Ga2NAs (P3m1), (11-20) face, slab thickness = 7.1 Å by GGA-PBEsol => computed minimum direct energy gap 0.624 eV
wurtzite InP, (10-10) face, slab thickness = 7.2 Å by GGA-PBEsol => computed minimum direct energy gap 1.186 eV; vs experiment: InP (P63mc): band gap = 1.42 eV (nanostructure, 300 K, photoluminescence)
Zn3GeO4 (R3m) by HSE => computed minimum direct energy gap 2.031 eV
6H-CdI2 (P3m1), 2D slab, 4 ML by HSE => computed minimum direct energy gap 3.429 eV; vs experiment: CdI2 (P63mc): smallest direct gap = 3.8 eV (at an unstated temperature, by optical reflectivity, on a single crystal)
HfZrO4 (Pmmn), (100) face, slab thickness = 3.6 Å by HSE06@PBE => computed minimum direct energy gap 5.568 eV
GaAlAsSb (P3m1), (11-20) face, slab thickness = 4.2 Å by HSE => computed minimum direct energy gap 2.295 eV
Hf4S3Se5 (Cm) by HSE06@PBE => computed minimum direct energy gap 1.162 eV
alpha-GeS, 2D slab, 1L by rVV10 => computed minimum direct energy gap 1.837 eV; vs experiment: bulk GeS (Pnma): smallest direct gap = 1.6 eV (single crystal, room-temperature absorption)
M'-YTaO4 (P2/c), (010) face, slab thickness = 16.3 Å by GGA-PBE => computed minimum direct energy gap 4.239 eV; vs experiment: bulk YTaO4 (C2/c): band gap = 5.0 eV (transmittance)
LiSrSb (Pnma), (010) face, slab thickness = 7.1 Å by PBE0@PBE => computed minimum direct energy gap 2.412 eV
zinc-blende SiGe (F-43m), (110) surface, 21.8 Å film, hydrogen-capped by PBE0@PBE => computed minimum direct energy gap 2.129 eV
MgZn2S3 (Cc) by PBE0@PBE => computed minimum direct energy gap 4.615 eV
AgNO2 (Imm2), sheet, 1 layer by optB88-vdW => computed minimum direct energy gap 1.822 eV
Mg2SnZn3S3Se3 (P31m), (10-10) face, slab thickness = 18.1 Å by HSE06@PBE => computed minimum direct energy gap 1.940 eV
LiGe2N3 (Cmc21), (110) face, slab thickness = 14.3 Å by HSE06+D3(BJ) => computed minimum direct energy gap 3.949 eV; vs experiment: bulk LiGe2N3 (Cmc21): band gap = 4.16 eV
GaAl2N3 (Imm2), (010) face, slab thickness = 9.4 Å by HSE06@PBE => computed minimum direct energy gap 3.740 eV; vs experiment: GaAl2N3 (alloy, P63mc): band gap = 4.87 eV (film, optical transmittance and reflectance)
AlInGa4P4As2 (Cm), (010) surface, 5.9 Å film by HSE06@PBE => computed minimum direct energy gap 0.979 eV
Ga2AlAs3 (Imm2) by GGA-PBEsol => computed minimum direct energy gap 0.860 eV
Y2Si3N4O3 (P-421m) by GGA-PBE => computed minimum direct energy gap 3.529 eV
Ga2TeSe (R3m), 2D slab, 3 ML by HSE06@PBE => computed minimum direct energy gap 1.234 eV; vs experiment: GaTe0.5Se0.5 (alloy, monoclinic, C2/m): band gap = 1.8 eV (nanostructure, photoluminescence)
cubic ZnSe by HSE => computed minimum direct energy gap 2.706 eV; vs experiment: band gap = 2.7 eV (zincblende, 298 K)
alpha-PtO2 (P-3m1), 2D slab, 4 ML by HSE06@PBE => computed minimum direct energy gap 3.501 eV
trirutile-type MgTa2O6 by PBE0@PBE => computed minimum direct energy gap 5.501 eV; vs experiment: optical gap = 4.28 eV (at an unstated temperature, from the absorption edge in transmission, on a single crystal)
MgSiN2 (R3m), (11-20) face, slab thickness = 7.7 Å by HSE06@PBE => computed minimum direct energy gap 2.829 eV; vs experiment: MgSiN2 (Pna21): smallest direct gap = 6.35 eV (film, optical transmittance)